Si5GeP8 (space group Pm), +1.5% biaxial strain in the (010) plane by PBE+D3 → computed band gap 0.00 eV
CrTaN2 (space group #123), antiferromagnetic order between adjacent (001) planes by WC → computed band gap 0.00 eV
TlIn2P3 (space group P3m1) by DFT-PBE → computed band gap 0.00 eV
ZrMn4Al8 (space group #139), under an applied pressure of 8 GPa by LAK → computed band gap 0.00 eV
rutile MgF2 (space group P42/mnm), -1% biaxial strain in the (001) plane by HSE06@PBE → computed band gap 9.40 eV [measured: unstrained MgF2 (P42/mnm): optical gap 11.8 eV (single crystal, approximate one-photon absorption edge)]
KLaRu2Se6 (space group #123) by DFT-PBE → computed band gap 0.00 eV
Ge3Sn3N8 (space group #146) by DFT (LDA) → computed band gap 0.72 eV
Tl3PBr6 (space group #225) by PBE0@PBE → computed band gap 1.77 eV
nickel monosilicide (space group #194), starting prototype: wurtzite by PW91 → computed band gap 0.00 eV [measured: NiSi (Pnma): band gap 0 eV (metallic, no gap)]
B3NP2 (space group #44) by GW (G₀W₀@PBE) → computed band gap 1.53 eV
AlNbO4 (space group P-4m2) by DFT-r2SCAN → computed band gap 2.61 eV
Cu2BaGeO4 (space group P-3m1) by DFT-PBEsol → computed band gap 0.00 eV
zirconium titanate (space group #4) by r2SCANh → computed band gap 3.82 eV [measured: ZrTiO4 (alloy, Pbcn): band gap 3.65 eV (diffuse reflectance at room temperature)]
La2Y2Si3 (space group #187), under an applied pressure of 1.5 GPa by rSCAN → computed band gap 0.00 eV
ScCo3P2 (space group #191), shear strain of +1.2% between the [1-100] and [0001] directions by DFT-PBE → computed band gap 0.00 eV
HfTi2NbO8 (space group #44) by DFT-HSE06 → computed band gap 0.00 eV
PdNiSi2 (space group #31), ε_[010] = -1.5%, uniaxial by DFT-PBE → computed band gap 0.00 eV
PZT 50/50 (space group #123), at the lattice parameters of Ca2ZrTiO6 by DFT-PBE → computed band gap 1.67 eV
GeSi3 (space group Fmm2), -1% uniaxial strain along [001] by mBJ → computed band gap 0.71 eV
t-zirconium dioxide, under an applied pressure of 8 GPa by BLYP → computed band gap 3.91 eV [measured: ZrO2 (tetragonal, P42/nmc) at ambient pressure: band gap 5.8 eV]
MgZnO2 (space group #156) by DFT-r2SCAN → computed band gap 2.29 eV [measured: Mg0.5Zn0.5O (alloy): band gap 4.5 eV (film, metastable solid solution)]
Ga2PAs (space group #35), ε_[100] = -1%, uniaxial by DFT (LDA) → computed band gap 0.98 eV [measured: unstrained GaP0.5As0.5 (alloy, F-43m): band gap 2.05 eV]
TiMoN2 (space group P-6m2), -1% biaxial strain in the (0001) plane by DFT-r2SCAN → computed band gap 0.00 eV
HfSSe, ultrathin sheet by DFT-r2SCAN → computed band gap 0.98 eV